Simulation summary

r²SCAN+D4 run on ThNI (P4/nmm) finished: calculated energy gap of a single layer in vacuum = 3.15 eV
DFT (r2SCAN) run on DyPd2Tl (Fm-3m) finished: average volume per atom = 19.5 Å3/atom
optB86b-vdW run on PbBr2 (Pnnm) finished: calculated bandgap energy = 2.51 eV [expt.: PbBr2 (Pnma): band gap 4.1 eV (8 K, two-photon excitation spectroscopy)]
hybrid DFT (HSE06) run on VLiFr2O4 (Cmc21) finished: calculated min. direct gap = 5.66 eV, calculated Eg^SOC = 5.53 eV
DFT (r2SCAN) run on Tl2In2Te3 (R-3m) finished: average volume per atom = 37.5 Å3/atom
r²SCAN, for the best-conducting or the mean polarisation run on Zr2KCO2 (P-3m1), wavelength: 633, thickness: 10 finished: lowest plasmon energy for the most conductive or the average polarisation = 1.82 eV, interband onset energy (interband ε₂ = 1, best-conducting or average polarisation) = 2.27 eV
hybrid DFT (HSE06) run on BaSiH6 (R-3m) finished: calculated min. direct gap = 4.18 eV
r²SCAN+rVV10 run on CaBeB2O5 (C2) (remark: without LO-TO splitting) finished: highest phonon wavenumber at q = 0 (without LO–TO splitting) = 1423 cm⁻¹
r²SCAN+rVV10 run on GdFeO3-type ZrBaS3 finished: average volume per atom = 24.9 Å3/atom
DFT (r2SCAN) run on Li4GeO4 (Cmcm) finished: magnetic moment per atom = 0.00 μB/atom
AMSET (r²SCAN's bands fitted to HSE06's, with spin-orbit coupling) run on BiYBr6 (R3), temperature: 300, bands: hse06, carriers: holes, doping: 19 finished: fraction of hole scattering due to polar phonons in the pure crystal at room temperature = 93 %, 1/τ_POP (holes, pure crystal, 300 K) = 452.8 per ps, p-type conductivity at p = 10¹⁹ cm⁻³ and 300 K (AMSET) = 2 S/cm, p-type Seebeck coefficient S (10¹⁹ cm⁻³, 300 K, AMSET) = 454 μV K⁻¹
DFT (r2SCAN) run on Pb2TiZr3C2 (P3m1) finished: phonon-limited resistivity at room temperature along the most conductive direction (r2SCAN) = 15.47 μΩ cm
DFT (r2SCAN) run on Ba2YPaO6 (R-3) finished: volumetric mass density = 6.85 g/cm^3, E_coh = 6.80 eV atom⁻¹
DFT (r2SCAN) run on InMg2Y (P4/mmm) finished: volumetric mass density = 4.30 g/cm^3, decomposition energy (negative if stable) = 44 meV/atom, E_coh = 2.83 eV atom⁻¹, Fermi-level density of states = 0.50 per eV per atom
DFT (r2SCAN) run on CaSrNF (F-43m) finished: average volume per atom = 17.0 Å3/atom
DFT (r2SCAN) run on Rb2Y2W3O13 (C2/c) finished: magnetic moment per atom = 0.00 μB/atom
r²SCAN+rVV10 run on cubic Rb2GeF6 (Fm-3m) finished: volumetric mass density = 4.02 g/cm^3, decomposition energy (negative if stable) = 11 meV/atom, E_coh = 4.27 eV atom⁻¹
DFT (r2SCAN) run on TaTi6Ho9O28 (Cm) finished: volumetric mass density = 7.51 g/cm^3
PBE with spin-orbit coupling, by independent particles and with the shift to HSE06's gap run on YBi2O4Cl (P4/mmm), gap: HSE06, wavelength: 589, thickness: 500 finished: IPA optical dielectric constant including spin-orbit interaction = 5.39
r²SCAN+rVV10 run on RbCaSb (P4/nmm) finished: volumetric mass density = 3.40 g/cm^3, decomposition energy (negative if stable) = -85 meV/atom, E_coh = 2.94 eV atom⁻¹
hybrid DFT (HSE06) run on Sr2SeS (R-3m) finished: calculated min. direct gap = 3.76 eV, volumetric mass density = 4.08 g/cm^3, decomposition energy (negative if stable) = 6 meV/atom
DFT (r2SCAN) run on BaHgGe (P-6m2) finished: heat of formation = -0.60 eV atom⁻¹
phonons alone in r²SCAN, at 300 K run on WAlB (Cmcm) finished: r2SCAN electron mean free path at room temperature = 12.8 nm
DFT (r2SCAN) run on CdCu2Y2 (P4/mbm) finished: volumetric mass density = 6.60 g/cm^3, decomposition energy (negative if stable) = 14 meV/atom, E_coh = 3.73 eV atom⁻¹, Fermi-level density of states = 0.87 per eV per atom
DFT (r2SCAN) run on CuNaO2 (C2/m) finished: m*e along the lightest axis = 0.52 mₑ, maximum directional electron effective mass = 5.83 mₑ, electron DOS mass = 2.03 mₑ, splitting between the lowest and next conduction bands at the conduction band minimum = 5.00 eV, minimum CB to CB+1 separation ΔE_min around the CBM = 5.00 eV, smallest principal effective mass of holes = 1.79 mₑ
DFT (r2SCAN) run on Li2RuIn (F-43m) finished: average volume per atom = 15.4 Å3/atom
r²SCAN+rVV10 run on Be2ZnHgTe4 (I-4) finished: frequency of the lowest Γ-point optical mode = 46 cm⁻¹, top of the phonon spectrum at Γ with the LO–TO correction applied = 476 cm⁻¹
DD-r²SCANH with spin-orbit coupling run on PbC4O4 (C2/m) finished: energy by which the lowest direct gap exceeds the band gap with the DD-r2SCANH functional = 0.12 eV
DFT-PBEsol run on Al3Rh4Mg (P4/mmm) finished: average volume per atom = 13.5 Å3/atom
DFT (r2SCAN) run on CaZrN2 (R-3m) finished: bulk modulus B = 175 GPa
r²SCAN+rVV10, for the best-conducting or the mean polarisation run on TiOF (P4/mmm) finished: lowest plasmon energy for the most conductive or the average polarisation = 3.05 eV
DFT (r2SCAN) run on Zn7Sr3Ba2 (P-62m) (remark: the magnetic order is undecided) finished: highest magnetic moment on any atom = 0.05 Bohr magnetons, magnetic polarization J = 0.02 T, magnitude of the spin polarisation P at the Fermi energy = 27 %